DFT results

Calculations on PtVSi (space group F-43m) (on the lattice of TaPtSi) with DFT (r2SCAN) yield a net magnetization of 0.33 Bohr magnetons per atom.

With DFT (PBEsol), we obtain for SrAl2SnO6 (space group R32) an electron band mass of 0.25 mₑ.

With DFT (PBE), we obtain for ZrHf2C2N (space group P3m1) (+1.2% biaxial strain in the (0001) plane) an ε_zz (z normal to the (0001) plane) of -0.603 %.

Calculations on ordered PbS0.25Se0.75 (space group P4/mmm) (-4.5% uniaxial strain along [001]) with DFT (PBE) (remark: doubtful) yield an energy relative to the unstrained structure of 27.06 meV per atom.

Calculations on wadsleyite (Mg2SiO4) (space group Imma) with rigid-ion Morse (force field) yield a V/N of 9.9 Å3/atom. Measurements on it find a volume of 9.63 Å³/atom (diffraction).

With DFT (PBEsol), we obtain for NiCoSiS4 (space group Cm) a mean distance d_avg of the 6 nearest atoms from the Si site of 2.303 Å.

With DFT (PBEsol), we obtain for Al3MgB8 (space group Pmmm) (remark: without LO-TO splitting) a highest-frequency Γ mode without LO–TO splitting of 962 cm⁻¹.

With DFT (LDA), we obtain for SrLi2GeS4 (space group I-42m) a V/N of 19.7 Å3/atom. As measured, SrLi2GeS4 (I-42m) has a volume of 20.73 Å³/atom (293 K, diffraction).

With DFT (PBEsol), we obtain for PbSnBa2O6 (space group P4/mmm) (remark: doubtful) an elastic stiffness c44 of 72.95 GPa, a Poisson's ratio (Hill) of 0.239, a longitudinal wave speed c_L in a polycrystal of 5.493 km s⁻¹, a transverse elastic wave velocity in the polycrystal of 3.217 km s⁻¹ and a Debye temperature from elastic constants of 430.8 K.

With DFT (PBEsol), we obtain for AlIn2Sc3N6 (space group C2/m) (-2.4% biaxial strain in the (001) plane, other dimensions held) a ⟨d_NN⟩ of 2.151 Å, a shortest N nearest-neighbour distance of 2.080 Å and a maximum first-shell N–neighbour separation r_max of 2.324 Å.

Calculations on scandium(III) nitride (space group P63/mmc) with SevenNet-l3i5 (machine-learned potential) yield a V/N of 13.6 Å3/atom. In experiments on ScN (Fm-3m), the volume is 11.39 Å³/atom (diffraction).

With DFT (LDA), we obtain for NiIrMn6N2 (space group P4/mmm) (remark: without LO-TO splitting) a highest-frequency Γ mode without LO–TO splitting of 781 cm⁻¹.